Volume: calculated and measured

NaHoS2 (R-3m): calculated: r2SCAN 22.26 Å³/atom; r²SCAN+rVV10 21.92 Å³/atom | experiment: 22.39 Å³/atom (293 K, diffraction)
Pb2(BO3)F (P63/m): calculated: r2SCAN 16.08 Å³/atom | experiment: 15.75 Å³/atom (296 K, diffraction)
PbGe4O9 (C2): calculated: r²SCAN+rVV10 12.61 Å³/atom; HSE06 12.8 Å³/atom; MACE-MPA-0 (machine-learned potential) 13.25 Å³/atom; r2SCAN 12.75 Å³/atom; PBEsol 12.75 Å³/atom; WC 12.87 Å³/atom; PET-MAD-S 1.6 (machine-learned potential) 12.75 Å³/atom; SG4 12.73 Å³/atom | experiment: 12.59 Å³/atom (diffraction)
sinkankasite MnAl(HPO4)2(OH)·6H2O: calculated: r²SCAN+U+rVV10 8.45 Å³/atom | experiment: 8.69 Å³/atom (diffraction)
KLiCrO4 (Pna21): calculated: r2SCAN 14.79 Å³/atom | experiment: 15.01 Å³/atom (diffraction)
cubic double perovskite Rb2KBiF6: calculated: WC 21.46 Å³/atom; PET-OMat-S (machine-learned potential) 22.44 Å³/atom; HSE06 21.94 Å³/atom; PBE 22.52 Å³/atom; LDA 20.06 Å³/atom; r2SCAN 21.34 Å³/atom; PBEsol 21.23 Å³/atom | experiment: 20.56 Å³/atom (diffraction)
CsAuO (I4/mmm): calculated: r²SCAN+D4 26.6 Å³/atom; r2SCAN 27.01 Å³/atom; PBE 28.34 Å³/atom; optB88-vdW 27.45 Å³/atom; HSE06 27.62 Å³/atom; SevenNet-l3i5 (machine-learned potential) 28.49 Å³/atom; MACE-MPA-0 (machine-learned potential) 28.53 Å³/atom; PBEsol 26.07 Å³/atom | experiment: 26.54 Å³/atom (diffraction)
B1 NaH: calculated: r2SCAN 13.78 Å³/atom; BLYP 14.23 Å³/atom; PBEsol+D3(BJ) 12.81 Å³/atom; PBEsol 13.75 Å³/atom; PET-OMat-S (machine-learned potential) 14.1 Å³/atom; HSE06 13.86 Å³/atom; PBE 14.12 Å³/atom; SevenNet-l3i5 (machine-learned potential) 14.04 Å³/atom | experiment: 14.53 Å³/atom (diffraction)
C7H6N6O2 (P-1): calculated: r²SCAN+rVV10 9.86 Å³/atom | experiment: 10.58 Å³/atom (295 K, diffraction)
La2Mo3O12 (C2/c): calculated: HSE06 15.34 Å³/atom; r²SCANh 15.13 Å³/atom; r²SCAN+U 15.2 Å³/atom; r2SCAN 15.2 Å³/atom | experiment: 15.21 Å³/atom (diffraction)
BaSO4 (Pnma): calculated: r2SCAN 14.52 Å³/atom; HSE06 14.72 Å³/atom; vdW-DF2 15.45 Å³/atom; PBE0 14.69 Å³/atom; PBEsol 14.25 Å³/atom; r²SCAN0 14.35 Å³/atom; LDA 13.57 Å³/atom; PBE 15.08 Å³/atom | experiment: 14.44 Å³/atom (diffraction); 14.45 Å³/atom (diffraction); 14.44 Å³/atom (293 K, diffraction); 14.45 Å³/atom (diffraction)
SrCdB2O5 (C2/c): calculated: PBE0 11.98 Å³/atom; r²SCANh 11.81 Å³/atom; r2SCAN 11.87 Å³/atom | experiment: 11.88 Å³/atom (296 K, diffraction)